First-principles data

Compound & Space group & System & experiment & Theory & Remark & Highest zone-center phonon frequency [cm-1] \\
\hline
hexagonal SnFe3Ge2 & P6/mmm & -1.5% axial strain in the [11-20] direction & - & DFT-PBEsol & without LO-TO splitting & 314 \\
monoclinic Ba3Mg2As4 & C2/m & at 6 GPa & - & DFT-PBEsol & without LO-TO splitting & 303 \\
PdNiGe & P4/nmm & -1.5% biaxial strain in the (110) plane & - & PET-OMAD-S (machine-learned potential) & without LO-TO splitting & 311 \\
BaCuGa & P-6m2 & on the lattice of BaPdGa & - & SevenNet-l3i5 (machine-learned potential) & without LO-TO splitting & 120 \\
tetragonal Cd2GeTe4 & I-4 & - & - & DFT-HSE06 & without LO-TO splitting & 240 \\
tetragonal Ti2MoCu & P4/mmm & - & - & SevenNet-0 (machine-learned potential) & without LO-TO splitting & 214 \\
trigonal elemental selenium & - & +1.5% axial strain in the [1-100] direction & unstrained Se (trigonal selenium, P3121): highest zone-centre phonon = 237 cm⁻¹ (single crystal, A1, Raman) & rVV10 & doubtful: it relaxed to a cell whose proportions differ from the given one's by over 8%; without LO-TO splitting & 195 \\
BaSnO3 & C2/m & - & BaSnO3 (cubic perovskite, Pm-3m): highest zone-centre phonon = 723 cm⁻¹ (single crystal, LO3 mode, flux-grown, far-IR spectroscopy) & DFT-PBEsol & without LO-TO splitting & 668 \\
D019 Fe3Ga & - & under biaxial strain of +0.8% in the (10-10) plane & - & PET-OMat-S (machine-learned potential) & without LO-TO splitting & 281 \\
monoclinic InGa2AlSb4 & C2/m & - & - & DFT-r2SCAN & without LO-TO splitting & 215 \\
hexagonal YIn2GaO6 & P-6m2 & - & - & DFT-r2SCAN & without LO-TO splitting & 690 \\
monoclinic Y3Sc5O4 & C2 & - & - & SevenNet-0 (machine-learned potential) & without LO-TO splitting & 400 \\
rhombohedral Li2InBiCl6 & R-3 & - & - & SevenNet-l3i5 (machine-learned potential) & without LO-TO splitting & 262 \\
rock-salt RbCl & Fm-3m & - & RbCl (Fm-3m): highest zone-centre phonon = 118 cm⁻¹ (film, far-infrared transmission) & DFT-r2SCAN & without LO-TO splitting & 119 \\
monoclinic KBr2 & C2/m & under biaxial strain of +4.5% in the (100) plane & - & AM05 & without LO-TO splitting & 205 \\
triclinic Cu2InAlTe2Se2 & P1 & - & - & DFT-r2SCAN & without LO-TO splitting & 334 \\
tetragonal CdHgS2 & P-4m2 & at 4 GPa & - & DFT-HSE06 & without LO-TO splitting & 306 \\
trigonal Cs2CoS2F & P-3m1 & +1.5% axial strain in the [0001] direction & - & DFT-PBEsol & without LO-TO splitting & 333 \\
monoclinic MgGaScSe2Te2 & C2 & at the lattice parameters of MgGaAlSe2Te2 & - & DFT-r2SCAN & without LO-TO splitting & 300 \\
hexagonal Zr4C2TeSe & P-6m2 & - & - & MACE-MPA-0 (machine-learned potential) & without LO-TO splitting & 440 \\
rhombohedral LiAgPb2I6 & R3 & at 2 GPa & - & DFT-PBEsol & without LO-TO splitting & 247 \\
rhombohedral Al5As3Sb2 & R3m & - & - & PET-MAD-S 1.6+D3(BJ) (machine-learned potential) & without LO-TO splitting & 377 \\
LaLuAg2Cu2Zn6 & Imm2 & +1.6% biaxial strain in the (010) plane, other dimensions held & - & SevenNet-l3i5 (machine-learned potential) & without LO-TO splitting & 215 \\
MnNi7 & Fm-3m & -2.25% biaxial strain in the (001) plane, other dimensions held & - & DFT-r2SCAN & without LO-TO splitting & 350 \\